Crystal & Symmetry & System & Theory & Remark & Result & expt. \\
\hline
Sn4SSeTe2 & Pm & +0.8% biaxial strain in the (001) plane & GW (G₀W₀@PBE) & - & computed band gap E$_{g}$ 0.9 eV & - \\
NbTiCN & Cm, #8 & (001) biaxial strain, ε = +0.75% & PET-MAD-S 1.6 (machine-learned potential) & - & energy relative to the unstrained structure 1.650 meV atom⁻¹; mean in-plane stress σ$_{∥}$ (positive = tensile) 3.352 GPa & - \\
Sn$_{4}$SSe$_{3}$ & Pm, #6 & [001] axis strained uniaxially by -1% & HSEsol & - & computed band gap E$_{g}$ 1.0 eV & unstrained Sn4SSe3 (alloy, Pnma): band gap 0.99 eV (77 K) \\
Ga$_{2}$Sc$_{3}$N$_{5}$ & I4/mmm, #139 & (001) biaxial strain, ε = +1.2% & PET-OMat-S+D3(BJ) (machine-learned potential) & - & cell volume per atom 11 Å³/atom & - \\
AgCs$_{2}$SbI$_{6}$ & P4/mmm, #123 & (100) biaxial strain, ε = +2.4% & DFT-PBEsol & - & cell volume per atom 44 Å³/atom & - \\
MoRuN$_{2}$ & P3m1, #156 & - & DFT-PBE & - & volumetric mass density 7.816 g/cm³; mean nearest-neighbour (NN) spacing 1.962 angstrom; a 3.067 angstrom; lattice parameter c 5.868 angstrom; average Mo-site bond length (4 nearest neighbors) 2.068 angstrom & - \\
WMnB$_{2}$ & Amm2, #38 & - & r2SCAN+rVV10 & - & D(E) averaged from about 0.2 eV below to about 0.2 eV above E$_{F}$ 0.323 states/eV per atom; Fermi velocity averaged over the Fermi surface 4.473 10⁵ m/s; spin polarisation of the electronic states near the Fermi level -4.68 %; maximum local spin moment 2.547 Bohr magnetons & - \\
SbNbBi$_{2}$Cl$_{2}$ & P3m1, #156 & - & SevenNet-l3i5 (machine-learned potential) & doubtful: it includes the strain energy of another functional's geometry & formation energy -0.3 eV/atom & - \\
Pb$_{2}$SSe & P4/mmm, #123 & [001] axis strained uniaxially by +3% & WC & without LO-TO splitting & highest-frequency Γ mode without LO–TO splitting 99 cm-1 & - \\
B2 RhY & - & - & DFT-PBE & - & longitudinal wave velocity of the polycrystalline aggregate 4.416 km/s; aggregate shear-wave velocity V$_{S}$ 2.082 km/s; Debye temperature from elastic constants 255.9 K & - \\
TiHfO$_{4}$ & P$\bar{4}$m2, #115 & - & HSE06+D3(BJ) & - & computed smallest valence-to-conduction band gap at the same k-point 4.008 eV & - \\
MgCdZnO3 & P3m1 & +1% biaxial strain in the (0001) plane, other dimensions held & MACE-MPA-0 (machine-learned potential) & without LO-TO splitting & highest-frequency Γ mode without LO–TO splitting 551 cm-1 & - \\
NiO & R-3m & +2.4% biaxial strain in the (11-20) plane, other dimensions held & rigid-ion Morse (force field) & - & energy relative to the unstrained structure 14.21 meV atom⁻¹; mean in-plane stress σ$_{∥}$ (positive = tensile) 9.697 GPa & - \\
ReMoTa$_{2}$S$_{8}$ & Cm, #8 & under biaxial strain of +2.4% in the (100) plane, other dimensions fixed & r2SCAN+D3(BJ) & doubtful & D(E) averaged from about 0.4 eV below to about 0.4 eV above E$_{F}$ 0.223 states/eV per atom & - \\
PdCoFeMn & P4mm, #99 & - & DFT-PBEsol & - & computed band gap E$_{g}$ 0.0 eV & - \\
In2GaAlSe6 & R3 & -1.5% uniaxial strain along [11-20] & DFT-PBE & - & computed band gap E$_{g}$ 0.0 eV & - \\